Simulation summary

In experiments on NbN (hexagonal epsilon-NbN, P63/mmc), the longitudinal speed of sound is 8.77 km/s (ceramic, 300 K, ultrasonic interferometry) and the transverse speed of sound is 4.91 km/s (ceramic, 300 K, ultrasonic interferometry). In experiments on NbN (phase not stated), the Debye temperature is 309 K. DFT-PBE gives zinc-blende NbN [F-43m, No. 216] a polycrystalline longitudinal elastic wave velocity vl of 6.361 km s⁻¹, a transverse acoustic velocity vT in polycrystalline form of 2.086 km s⁻¹ and a ΘD (elastic) of 296.7 K. PET-OMat-S (machine-learned potential) predicts that Au3Ag [Pm-3m, No. 221] (on the lattice of Au3Zn) has a polycrystalline longitudinal elastic wave velocity vl of 3.270 km s⁻¹, a transverse acoustic velocity vT in polycrystalline form of 1.147 km s⁻¹ and a ΘD (elastic) of 150.4 K. DFT (LDA) gives Cs2SnI6 [Fm-3m] (remark: doubtful) a polycrystalline longitudinal elastic wave velocity vl of 2.146 km s⁻¹, a transverse acoustic velocity vT in polycrystalline form of 1.000 km s⁻¹ and a ΘD (elastic) of 97.42 K. In the lab, HgTe (F-43m) shows a longitudinal speed of sound of 2.76 km/s (298 K) and a Debye temperature of 142.8 K (from elastic constants, limit T to 0 K). WC gives cubic HgTe [F-43m, No. 216] (remark: doubtful) a polycrystalline longitudinal elastic wave velocity vl of 2.756 km s⁻¹, a transverse acoustic velocity vT in polycrystalline form of 1.307 km s⁻¹ and a ΘD (elastic) of 134.3 K. SevenNet-0 (machine-learned potential) predicts that MnSn3Te4 [Pm-3m, No. 221] (remark: not the ground state) has a polycrystalline longitudinal elastic wave velocity vl of 2.794 km s⁻¹, a transverse acoustic velocity vT in polycrystalline form of 1.551 km s⁻¹ and a ΘD (elastic) of 163.5 K. PET-OMat-S (machine-learned potential) predicts that RbFe2O6 [Fd-3m, No. 227] has a polycrystalline longitudinal elastic wave velocity vl of 5.849 km s⁻¹, a transverse acoustic velocity vT in polycrystalline form of 3.509 km s⁻¹ and a ΘD (elastic) of 485.0 K. Measurements on SnSe (Pnma) find a transverse speed of sound of 1250 m/s (ultrasonic pulse echo) and a Debye temperature of 141 K (from elastic constants, ultrasonic pulse echo). Measurements on SnSe (α, Pnma) find a longitudinal speed of sound of 2717 m/s. DFT-PBE gives rock-salt SnSe [Fm-3m] a polycrystalline longitudinal elastic wave velocity vl of 3.943 km s⁻¹, a transverse acoustic velocity vT in polycrystalline form of 2.311 km s⁻¹ and a ΘD (elastic) of 250.6 K. SevenNet-0 (machine-learned potential) predicts that quaternary Heusler VMnCoAl [F-43m] has a polycrystalline longitudinal elastic wave velocity vl of 5.591 km s⁻¹, a transverse acoustic velocity vT in polycrystalline form of 1.974 km s⁻¹ and a ΘD (elastic) of 290.4 K. Experiment gives Ru (hcp, P63/mmc) a longitudinal speed of sound of 6530 m/s (293 K) and a transverse speed of sound of 3740 m/s. Experiment gives Ru (hexagonal, P63/mmc) a Debye temperature of 600 K. GFN1-xTB (tight binding) predicts that Ru [Fm-3m] has a polycrystalline longitudinal elastic wave velocity vl of 5.877 km s⁻¹, a transverse acoustic velocity vT in polycrystalline form of 3.540 km s⁻¹ and a ΘD (elastic) of 482.8 K. When Co (Fm-3m) is measured, the Debye temperature is 410 K (cubic). When Co (P63/mmc) is measured, the transverse speed of sound is 3000 m/s, or 3 km/s. When Co (hcp, P63/mmc) is measured, the longitudinal speed of sound is 5798 m/s, or 5.798 km/s (polycrystal). SevenNet-0 (machine-learned potential) predicts that face-centered cubic Co has a polycrystalline longitudinal elastic wave velocity vl of 4.699 km s⁻¹, a transverse acoustic velocity vT in polycrystalline form of 2.510 km s⁻¹ and a ΘD (elastic) of 376.1 K. DFT-PBE predicts that LaPtBi [F-43m] (on the lattice of LuPtBi) has a polycrystalline longitudinal elastic wave velocity vl of 4.044 km s⁻¹, a transverse acoustic velocity vT in polycrystalline form of 1.939 km s⁻¹ and a ΘD (elastic) of 222.4 K. PET-OMat-S (machine-learned potential) predicts that La2TiFeO6 [Fm-3m, No. 225] has a polycrystalline longitudinal elastic wave velocity vl of 6.170 km s⁻¹, a transverse acoustic velocity vT in polycrystalline form of 3.363 km s⁻¹ and a ΘD (elastic) of 487.5 K. DFT-r2SCAN gives ordered SnSe0.75S0.25 [Pm-3m, No. 221] a polycrystalline longitudinal elastic wave velocity vl of 4.103 km s⁻¹, a transverse acoustic velocity vT in polycrystalline form of 2.317 km s⁻¹ and a ΘD (elastic) of 257.5 K. MACE-MPA-0 (machine-learned potential) gives cubic BaNbO3 a polycrystalline longitudinal elastic wave velocity vl of 6.240 km s⁻¹, a transverse acoustic velocity vT in polycrystalline form of 3.326 km s⁻¹ and a ΘD (elastic) of 455.8 K. MACE-MPA-0 (machine-learned potential) predicts that CTiO4 [F-43m, No. 216] has a polycrystalline longitudinal elastic wave velocity vl of 8.903 km s⁻¹, a transverse acoustic velocity vT in polycrystalline form of 3.522 km s⁻¹ and a ΘD (elastic) of 467.1 K. As measured, Ge (Fd-3m) has a longitudinal speed of sound of 5.5 km/s (single crystal), a transverse speed of sound of 3.18 km/s (298 K, quasi-isotropic) and a Debye temperature of 374 K (compiled low-temperature limit). GFN1-xTB (tight binding) gives ST12 Ge a polycrystalline longitudinal elastic wave velocity vl of 4.515 km s⁻¹, a transverse acoustic velocity vT in polycrystalline form of 2.662 km s⁻¹ and a ΘD (elastic) of 311.7 K. CHGNet 0.3.0 (machine-learned potential) gives L12 NbRh3 a polycrystalline longitudinal elastic wave velocity vl of 5.213 km s⁻¹, a transverse acoustic velocity vT in polycrystalline form of 2.109 km s⁻¹ and a ΘD (elastic) of 288.7 K. rigid-ion Morse (force field) predicts that GeTiO4 [F-43m, No. 216] has a polycrystalline longitudinal elastic wave velocity vl of 7.808 km s⁻¹, a transverse acoustic velocity vT in polycrystalline form of 3.515 km s⁻¹ and a ΘD (elastic) of 421.1 K. PET-OMat-S (machine-learned potential) gives ordered Hf0.75Ti0.25N [Pm-3m, No. 221] a polycrystalline longitudinal elastic wave velocity vl of 6.192 km s⁻¹, a transverse acoustic velocity vT in polycrystalline form of 3.495 km s⁻¹ and a ΘD (elastic) of 516.9 K. SevenNet-0 (machine-learned potential) predicts that CrSe [Fm-3m] (at 3 GPa) has a polycrystalline longitudinal elastic wave velocity vl of 3.639 km s⁻¹, a transverse acoustic velocity vT in polycrystalline form of 1.853 km s⁻¹ and a ΘD (elastic) of 232.3 K. SevenNet-l3i5 (machine-learned potential) predicts that B2 TiRu [Pm-3m, No. 221] has a polycrystalline longitudinal elastic wave velocity vl of 6.262 km s⁻¹, a transverse acoustic velocity vT in polycrystalline form of 2.829 km s⁻¹ and a ΘD (elastic) of 388.0 K. SevenNet-l3i5 (machine-learned potential) predicts that SrBaHf2O6 [Fm-3m, No. 225] has a polycrystalline longitudinal elastic wave velocity vl of 6.132 km s⁻¹, a transverse acoustic velocity vT in polycrystalline form of 3.554 km s⁻¹ and a ΘD (elastic) of 481.3 K. SevenNet-l3i5 (machine-learned potential) gives L12 NbZn3 a polycrystalline longitudinal elastic wave velocity vl of 4.867 km s⁻¹, a transverse acoustic velocity vT in polycrystalline form of 2.322 km s⁻¹ and a ΘD (elastic) of 312.6 K. DFT (LDA) predicts that cubic CsSnI3 has a polycrystalline longitudinal elastic wave velocity vl of 2.793 km s⁻¹, a transverse acoustic velocity vT in polycrystalline form of 1.409 km s⁻¹ and a ΘD (elastic) of 133.6 K.